First-principles data

Calculations on SnRb$_{4}$O$_{4}$ (P$\bar{1}$) with PBE yield a volume per atom of 24 Å³ per atom. Experiment gives it a volume of 22.45 Å³/atom (293 K, diffraction).